First-principles data

Crystal; Symmetry; System; Functional; Remark; Result; expt.
Mn2HfMoO8; Cmmm; -; HSE06; -; maximum local spin moment 3.351 μ_B; -
wolframite-type manganese molybdate; -; -2.25% biaxial strain parallel to (001); LC-ωPBE; -; maximum local spin moment 4.517 μ_B; -
Cu2Cr3SbSe8; R-3m; parallel spin alignment; HSE12s; -; maximum local spin moment 3.146 μ_B; -
copper(II) hexafluorotitanate; I4/m; -; GGA-PBEsol; -; maximum local spin moment 0.770 μ_B; -
USn3; Pm-3m; -; PBEsol+SOC; "not the ground state; doubtful"; maximum local spin moment 0.865 μ_B; -
Cs3CrO8; I-42m; -; AM05; -; maximum local spin moment 0.948 μ_B; -
manganese(III) chloride; R-3; -; SOGGA; -; maximum local spin moment 3.692 μ_B; -
β-oxygen; -; -; r²SCAN+D3(BJ)+SOC; -; "maximum local spin moment 0.835 μ_B; largest single-atom μ_orb (magnitude) 0.000 μ_B"; -
Pb4MnSe2Te3; I4mm; +1.2% biaxial strain parallel to (001); GGA-PBEsol; not the ground state; "maximum local spin moment 4.384 μ_B; energy relative to the unstrained structure 3.137 meV per atom; average in-plane stress (tensile positive) 1.382 GPa"; -
CrSn2O6; P4_2/mnm; -0.8% [110] uniaxial strain; r²SCAN; -; "maximum local spin moment 2.084 μ_B; median energy of optical excitations 4.920 eV; energy relative to the unstrained structure 1.012 meV per atom; uniaxial stress (tension positive) -3.204 GPa"; -
lanthanum cobaltite; Imma; -; HSE06; -; maximum local spin moment 0.045 μ_B; -
RbLi2CrO4; I-42m; spins alternating (101) planes; v2-sregTM; -; maximum local spin moment 0.886 μ_B; -
Ca2CoTeO6; P21/c; spins ferromagnetic; N12; -; maximum local spin moment 2.493 μ_B; Ca2CoTeO6 (P21/c): ordered moment = 2.37 μB (for Co, at 2.2 K, by neutron diffraction, on a powder)
Co2Ir3Al4; Pmmm; 120° spin spiral; AM05; -; maximum local spin moment 1.739 μ_B; -
tetragonal bismuth ferrite; -; +1.5% [100] uniaxial strain; r²SCAN+rVV10; -; "maximum local spin moment 3.938 μ_B; energy relative to the unstrained structure 1.322 meV per atom; uniaxial stress (tension positive) 2.281 GPa"; unstrained BiFeO3 (rhombohedrally distorted perovskite, R3c): ordered moment = 4.11 μB (single crystal, for Fe)
MoClI3; P6_3mc; fixed HfClI3 cell; B1WC; -; maximum local spin moment 1.568 μ_B; -
Fe4Pt; I4/m; 120° spin spiral; LDA; -; "maximum local spin moment 2.114 μ_B; relative energy ΔE (FM start = 0) 230.7 meV per Fe atom"; -
Fe3As2O8; P-1; -2% biaxial strain parallel to (001); r²SCAN+rVV10; -; maximum local spin moment 3.482 μ_B; -
C4H12Br4CuN2; C2/c; -; PBEsol+D3(BJ); -; maximum local spin moment 0.420 μ_B; -
La2FeCdO6; R-3; -; HSE06; doubtful: the run may have ended in a false, metastable or unconverged electronic or spin state; maximum local spin moment 2.152 μ_B; -
Ba2GdMoO6; P-1; -; PBE+U; -; maximum local spin moment 6.830 μ_B; -
copper metasilicate; Pmma; -1.6% biaxial strain parallel to (001); mBEEF; not the ground state; maximum local spin moment 0.714 μ_B; -
CmCl3; P6_3/m; [11-20]–[1-100] shear strain: +1.2%; HSE06; -; maximum local spin moment 6.782 μ_B; -
SrMnSn; P4/nmm; at 2 GPa; r²SCAN; -; maximum local spin moment 4.103 μ_B; -